First-principles data

With PBEsol, we obtain for ordered Mg₀.₅Zn₀.₅Se (R3m, #160) a volume of 24.2 Å³ per atom.

Calculations on Pt2Mo-type VNi2 (Immm) (-1.5% biaxial strain in the (010) plane) with PBEsol yield a lattice constant a of 2.460 Å, a lattice constant b of 3.588 Å, a lattice constant c of 7.393 Å, a density of 8.569 g/cm³, a mean distance to the nearest neighbour of 2.449 Å and a shortest distance from Ni to its first shell of neighbours of 2.449 Å. Measurements on VNi2 (Immm) find a = 2.559, b = 3.549, c = 7.641 Å (diffraction, on the paper's own axes).

Calculations on elpasolite CLLC (Fm3̄m, #225) with HSE06 yield a calculated smallest direct gap of 6.350 eV.

With PBEsol, we obtain for L12 TaCo₃ ((111) in-plane biaxial strain of -1.5%) a calculated band gap of 0.00 eV.

Calculations on rock-salt barium selenide (Fm3̄m, #225) with LAK yield a calculated band gap of 2.48 eV. As measured, BaSe (Fm-3m) has a band gap of 3.58 eV.

With PBE, we obtain for GaAlO₃ (R3̄, #148) ((0001) in-plane biaxial strain of +1.6%) a lowest optical phonon at the zone centre (negative if imaginary) of 162.7 cm⁻¹.

With PET-OMat-S (machine-learned potential), we obtain for KCoO₂ (I4̄, #82) ((001) in-plane biaxial strain of -1.5%) a volume of 15.7 Å³ per atom. Experimentally, unstrained KCoO2 (P4/nmm) has a volume of 14.36 Å³/atom (diffraction).

Calculations on ordered Ge₀.₁₂₅Si₀.₈₇₅ (R3m, #160) with r²SCAN yield a calculated band gap of 0.73 eV.

With rev-vdW-DF2, we obtain for Al₂B₄N₅Sb (Amm2, #38) a density of states within about 0.4 eV of the Fermi level of 0.158 states/eV per atom.

With PBEsol+D3(BJ), we obtain for t-tellurium ((0001) in-plane biaxial strain of +1%) (remark: without LO-TO splitting) a top optical phonon of 131 cm⁻¹. As measured, unstrained Te (P3221) has a highest zone-centre phonon of 142 cm⁻¹ (Raman).

With PET-OMAD-S (machine-learned potential), we obtain for AgInSeTe (I2₁2₁2₁, #24) (ε_biax = -2.4% in the (001) plane, all other strains zero) an energy relative to the unstrained cell of 11.22 meV/atom and a mean in-plane stress, positive in tension of -2.634 GPa.

With MACE-MPA-0 (machine-learned potential), we obtain for Cd2ZnS3 (P3m1) a shear modulus (Hill average) of 18.07 GPa, a Young's modulus (Hill average) of 48.79 GPa, an elastic constant C11 of 82.94 GPa, an elastic constant C12 of 39.51 GPa, an elastic constant C13 of 35.77 GPa and an elastic constant C33 of 101.0 GPa.

With PBE, we obtain for TiSi₂O₆ (C222, #21) (remark: doubtful) a mean electron mass of 3.28 electron masses.

Calculations on vacancy-ordered double perovskite potassium hexachlorostannate (Fm3̄m, #225) with HSE06@PBE yield a calculated band gap of 3.73 eV.

With PBE, we obtain for NiFe (P4/nmm, #129) (input structure in space group P4/nmm) a net moment of 1.54 μB per atom. In the lab, Fe0.5Ni0.5 (alloy, Fm-3m) shows a saturation moment per atom of 1.69 μB (experimental value quoted from Swartzendruber et al.).

Calculations on a sheet of WMoS4 with PBEsol yield an ionization potential of 5.86 eV.

With HSE06, we obtain for Li3PS4 (I-42m) a calculated smallest direct gap of 3.983 eV.

Calculations on PbSrSn₂O₆ (P4/mmm, #123) with r²SCAN yield an energy of formation of -2.03 eV per atom.

Calculations on ordered Ta₀.₂₅Nb₀.₇₅C (C2/m, #12) (pressure: 3 GPa) with PBE yield a density of states within about 0.2 eV of the Fermi level of 0.358 states/eV per atom.

Calculations on KPb₂PF₂ (P6̄m2, #187) (pressure: 2 GPa) with PET-MAD-S 1.6 (machine-learned potential) yield a volume of 21.6 Å³ per atom.

With MACE-MPA-0+D3(BJ) (machine-learned potential), we obtain for In₂PO₅ (P1̄, #2) ((001) in-plane biaxial strain of -0.5%) an energy relative to the unstrained cell of 0.413 meV/atom and a mean in-plane stress, positive in tension of -1.046 GPa.

With PET-OMAD-S (machine-learned potential), we obtain for TiV₂Si₆ (C222, #21) a volume of 12.9 Å³ per atom.

With MACE-MPA-0 (machine-learned potential), we obtain for defect chalcopyrite HgAl₂Se₄ ((110) in-plane biaxial strain of -1.5%) a volume of 26.5 Å³ per atom. As measured, unstrained HgAl2Se4 (I-4) has a volume of 24.99 Å³/atom (diffraction).

With r²SCAN, we obtain for InGa2Al2N5 (R3m) (-2.4% biaxial strain in the (11-20) plane) a hole mass (harmonic mean over directions) of 0.718 m_e, an energy relative to the unstrained cell of 17.60 meV/atom and a mean in-plane stress, positive in tension of -9.921 GPa.